Calculated properties

Task: estimate the PBE0 result for InAl3Sb4 (space group Pmm2, #25).
Answer: theoretical band gap Eg 2.16 eV

Task: estimate the HISS result for Sc2NbGaC (space group P4/mmm, #123).
Answer: electronic density of states near the Fermi level (within about 0.2 eV) 0.411 states/eV per atom, VRH shear modulus G 106.1 GPa, VRH Young's modulus 255.1 GPa, C11 294.1 GPa, C12 35.08 GPa and C13 65.76 GPa

Q: What does WC give for Au2ZnCl4 (space group I-4, #82)?
A: The electron effective mass m* is 0.28 m_0.

Q: What does PET-OMAD-S (machine-learned potential) give for V3MoSi2 (space group Cmmm) (remark: without LO-TO splitting)?
A: The highest phonon wavenumber at q = 0 (without LO–TO splitting) is 393 cm⁻¹.

Task: estimate the r²SCAN+D3(BJ) result for Sn3S5Te (space group P31m, #157).
Answer: cell volume per atom 24.9 Å^3/atom

Q: What does SevenNet-l3i5 (machine-learned potential) give for Hf6Mo2WPd3 (space group Cmmm, #65)?
A: The VRH shear modulus G is 27.68 GPa, the VRH Young's modulus is 78.34 GPa, the highest Γ-point phonon frequency of the simulation cell is 155.8 cm⁻¹, the enthalpy of mixing ΔH_mix from the P4/mmm end members Hf2MoPd and Hf2WPd is -1.541 meV/atom, the Poisson's ratio νH in the Hill approximation is 0.415 and the polycrystalline P-wave velocity is 3.781 km s⁻¹.

Task: estimate the PBEsol result for Ga2SSe2 (space group I41md, #109).
Answer: average electronic part of the relative permittivity 5.809, zero-frequency electronic refractive index (directional average) 2.410 and birefringence (ne − no) -0.075

In the lab, HfSi (Pnma) shows a = 6.889, b = 3.772, c = 5.223 Å (diffraction, on the paper's own axes). In the lab, HfSi (Pnma) at ambient pressure shows a density of 10.28 g/cm³ (X-ray).
Q: What does r²SCAN give for FeB-type hafnium monosilicide (at 7.5 GPa)?
A: The unit-cell edge length a is 6.759 Å, the length of lattice vector b is 3.717 Å, the cell length c is 5.159 Å, the mass per unit volume is 10.58 g/cm³, the average nearest-neighbor distance is 2.540 Å and the shortest Si–X distance (X in the first shell) is 2.416 Å.

Task: estimate the PBEsol result for Hf3ScTa4Ga4 (space group I4mm, #107).
Answer: ΔHf -0.36 eV atom⁻¹

Q: What does HSE06+D3 give for Mg3CdAt8 (space group I-42m)?
A: The cell volume per atom is 44.9 Å^3/atom.

Q: What does r²SCAN give for TaNbGeSi3 (space group P4mm, #99)?
A: The electronic density of states near the Fermi level (within about 0.4 eV) is 0.279 states/eV per atom and the highest Γ-point phonon frequency of the simulation cell is 339.9 cm⁻¹.

Q: What does HSE06 give for Rb2MgSiSe4 (space group I-42m)?
A: The cell volume per atom is 29.3 Å^3/atom.

Q: What does r²SCAN give for YCoH6 (space group R-3m)?
A: The theoretical band gap Eg is 1.91 eV.

Experimentally, unstrained NaAsS2 (P21/c) has a band gap of 2.23 eV.
Task: estimate the HSE06 result for NaAsS2 (space group R-3m, #166) (on the lattice of NaAsSe2).
Answer: theoretical band gap Eg 1.46 eV

Q: What does SCAN give for TaTiPd2Cu2Al2 (space group P-4m2)?
A: The cell volume per atom is 14.3 Å^3/atom.

Q: What does r²SCAN+rVV10 give for Mg2MnHf3Ir6 (space group Immm, #71)?
A: The ΔHf is -0.85 eV atom⁻¹.